Computed values

r2SCAN+rVV10 predicts that orthorhombic Ni₃Ag₃Ga₂ in Pmmm has a volume of 13.6 Å³/atom.
PET-OMAD-S (machine-learned potential) gives orthorhombic HfZrTi₂Nb₄Ge₄ in Amm2 (at 8 GPa) a volume of 16.5 Å³/atom.
SevenNet-l3i5+D3(BJ) (machine-learned potential) gives ScAgSe2 in C2/m a volume of 22.6 Å³/atom.
PBEsol predicts that trigonal Co₃Ru₄Cu₅ in P3m1 has a volume of 12.0 Å³/atom.
LDA gives stishovite (SiO₂) a volume of 7.7 Å³/atom. Experimentally, SiO2 (P42/mnm) has a volume of 7.77 Å³/atom (diffraction).
r2SCAN gives hexagonal CsHgNO₃Cl₂ in P6₃/mmc a volume of 21.8 Å³/atom.
PBEsol gives ZrNi2Si2 in I4/mmm (+2% biaxial strain in the (001) plane) a volume of 13.7 Å³/atom. Experimentally, unstrained ZrNi2Si2 (I4/mmm) has a volume of 13.61 Å³/atom (diffraction).
PBEsol gives trigonal Zr₂N₂Te in P3̄m1 a volume of 16.4 Å³/atom.
N12 gives monoclinic Ru₄NiAl₅ in C2/m a volume of 12.8 Å³/atom.
vdW-DF3-opt1 gives AuCuZn2 in Pmmn (-1.6% biaxial strain in the (001) plane) a volume of 13.8 Å³/atom. Experimentally, unstrained AuCuZn2 (Fm-3m) has a volume of 14.38 Å³/atom (diffraction).
r2SCAN+D3(BJ) gives C2H2N2O in Pnma (remark: doubtful: it relaxed to a cell whose proportions differ from the given one's by over 8%) a volume of 10.8 Å³/atom.
r2SCAN gives Pd2NiSb4 in R-3m a volume of 21.1 Å³/atom.
CHGNet 0.3.0 (machine-learned potential) predicts that CrPd6In in P4/mmm (+1% uniaxial strain along [100]) has a volume of 15.7 Å³/atom.
optPBE-vdW predicts that tetragonal AgCuHgGeTe₄ in I4̄ (+0.8% [110] uniaxial strain) has a volume of 32.0 Å³/atom.
PBEsol predicts that stannite Cu₂HgGeS₄ in I4̄2m (-1% [100] uniaxial strain) has a volume of 19.4 Å³/atom. As measured, unstrained Cu2HgGeS4 (I-42m) has a volume of 19.84 Å³/atom (diffraction).
rev-vdW-DF2 predicts that trigonal InAl₂N₂Sb in P3m1 has a volume of 17.7 Å³/atom.